{"formula": "BiIn2GaO6", "sg": "R3", "xc": "r²SCANh", "calculated band-gap energy [eV]": 2.71}
{"formula": "MoSeTe", "case": "sheet", "xc": "DFT (PBEsol)", "calculated band-gap energy [eV]": 1.40}
{"formula": "ordered Sn0.5Si0.5O2", "sg": "Cmmm", "xc": "HSE06@PBE", "calculated band-gap energy [eV]": 3.66}
{"formula": "MgCu2O4", "sg": "I41/a", "case": "pressurized to 6 GPa", "xc": "GLLB-SC", "calculated band-gap energy [eV]": 1.26}
{"formula": "LiMnF3", "sg": "Pccn", "xc": "WC", "calculated band-gap energy [eV]": 1.97}
{"formula": "KMgP", "sg": "P4/nmm", "xc": "AM05", "calculated band-gap energy [eV]": 1.78}
{"formula": "Na2HgO2", "sg": "I4/mmm", "xc": "rSCAN", "calculated band-gap energy [eV]": 2.04}
{"formula": "LaHfNO2", "sg": "Pmma", "experimental value": "LaHfNO2 (Pnma): band gap = 3.35 eV", "xc": "mBJ", "calculated band-gap energy [eV]": 1.76}